Computed values

Task: estimate the DFT (r2SCAN) result for LaFeMoO6 in P2_1/m, monoclinic.
Answer: ρ_calc 5.48 g/cc, E_compound − E_competing phases 58 meV per atom and E_coh per atom 5.98 eV/atom

Q: What does DFT (PBE) give for alpha2-Au3Zn?
A: The theoretical electronic band gap is 0.00 eV.

Q: What does DFT (r2SCAN) give for Rh2Pt7B in R3m, rhombohedral?
A: The formation energy per atom is -0.10 eV/atom.

Q: What does a learned potential, on a structure that the potential relaxed and DFT didn't give for BaMn2OS2 in P4/mmm?
A: The volume after relaxation with a machine-learning interatomic potential instead of DFT is 19.10 Å^3/atom, the MLIP formation energy (MLIP-relaxed structure, no DFT relaxation) is -1.814 eV/atom and the MLIP energy above competing phases (MLIP-relaxed structure, no DFT relaxation) is 76 meV per atom.

Task: estimate the HSEsol result for chalcopyrite lithium aluminum telluride.
Answer: theoretical smallest valence-to-conduction band separation at the same k-point 2.96 eV, theoretical SOC-corrected band gap 2.71 eV, ρ_calc 4.11 g/cc and E_compound − E_competing phases -58 meV per atom

In the lab, FeF2 (P42/mnm) shows a cohesive energy of 4.29 eV per atom (heats of formation). In the lab, FeF2 (rutile, P42/mnm) shows a density of 4.28 g/cm³.
Task: estimate the DFT (PBE) result for iron(II) fluoride in P31m, trigonal.
Answer: ρ_calc 3.54 g/cc and E_coh per atom 4.25 eV/atom

Q: What does r2SCAN+rVV10 give for (H3O)2Sr(SO4)2 in P-3, trigonal?
A: The ρ_calc is 2.81 g/cc, the E_compound − E_competing phases is 6 meV per atom and the E_coh per atom is 4.25 eV/atom.

Q: What does hybrid DFT (HSE06) give for cesium lanthanum double tungstate in P4/nnc, tetragonal?
A: The atomic volume is 17.6 Å^3/atom.

Q: What does r2SCAN+U give for molybdenum ferrite in Imma, orthorhombic?
A: The ρ_calc is 5.57 g/cc and the E_compound − E_competing phases is 2 meV per atom.

Experiment gives Os2Si3 (orthorhombic Ru2Ge3 type, Pbcn) a density of 11.15 g/cm³ (X-ray density).
Q: What does DFT (r2SCAN) give for osmium sesquisilicide in P-3m1, trigonal?
A: The ρ_calc is 10.74 g/cc, the E_coh per atom is 6.22 eV/atom and the Fermi-level density of states is 0.329 per eV per atom.

Q: What does DFT (PBE) give for ScNb3O6 in P6_322, hexagonal?
A: The magnetization M is 0.00 μB per atom.

Q: What does r2SCAN+U give for Zn2Fe9GaO16 in Pm, monoclinic?
A: The ρ_calc is 5.27 g/cc and the E_compound − E_competing phases is 21 meV per atom.

Task: estimate the r2SCAN with spin-orbit coupling result for PbLu2Se4 in Cmc2_1, orthorhombic.
Answer: energy gap from the r2SCAN meta-GGA with spin-orbit interaction 1.48 eV

Q: What does DFT (r2SCAN) give for LiCrAs in P4/nmm, tetragonal?
A: The ρ_calc is 4.20 g/cc, the E_compound − E_competing phases is 91 meV per atom, the E_coh per atom is 3.10 eV/atom and the Fermi-level density of states is 0.63 per eV per atom.

Experimentally, La2O2Se (P-3m1) has a volume of 20.44 Å³/atom (diffraction).
Task: estimate the DFT (PBE) result for lanthanum oxyselenide in P2_1/m, monoclinic.
Answer: atomic volume 22.3 Å^3/atom

Q: What does hybrid DFT (HSE06) give for MgFe2O3 in P-3m1?
A: The maximum atomic magnetic moment μ_max is 3.48 μB, the saturation magnetic polarisation J_s is 0.00 T and the energetic preference for ferromagnetism over the lowest-lying alternative ordering is -12 meV per magnetic atom.